{"compound": "Ag4 Bi1 O4 S4 Sb3", "space_group": "I4mm", "method": "SevenNet-l3i5+D3(BJ) (machine-learned potential)", "mean atomic volume [A^3/atom]": 16.8}
{"compound": "YPd2Si", "space_group": "Pnma", "method": "MACE-MPA-0 (machine-learned potential)", "mean atomic volume [A^3/atom]": 17.8}
{"compound": "Al1 In2 La6", "space_group": "P-62m", "method": "r2SCAN+SOC", "mean atomic volume [A^3/atom]": 33.4}
{"compound": "Al1 Ga1 In4 Zr6", "space_group": "I4/mmm", "method": "HSE06", "mean atomic volume [A^3/atom]": 20.9}
{"compound": "PtAl2In2Ga", "space_group": "P-4m2", "method": "HSE06", "mean atomic volume [A^3/atom]": 20.5}
{"compound": "scheelite-type CaMoO4", "space_group": "I41/a", "method": "PBEsol", "mean atomic volume [A^3/atom]": 12.8, "measured": "volume 12.99 Å³/atom (298 K, diffraction)"}
{"compound": "Ga8P4AsNSb2", "space_group": "Cm", "method": "r2SCAN", "mean atomic volume [A^3/atom]": 21.2}
{"compound": "Co1 Ni3 Sn6 Y1", "space_group": "Cm", "method": "r2SCAN", "mean atomic volume [A^3/atom]": 19.2}
{"compound": "Ca2 Ga1 Pd6", "space_group": "C2/m", "method": "r2SCAN", "mean atomic volume [A^3/atom]": 18.0}
{"compound": "B4 C4 La1", "space_group": "P-6m2", "method": "optPBE-vdW", "mean atomic volume [A^3/atom]": 13.1}
{"compound": "F6 Li2 Te1", "space_group": "P-31m", "method": "PET-MAD-S 1.6 (machine-learned potential)", "mean atomic volume [A^3/atom]": 11.4}
{"compound": "Co5 Ir1 Ti2 V4", "space_group": "Imm2", "method": "PET-OMat-S (machine-learned potential)", "mean atomic volume [A^3/atom]": 12.9}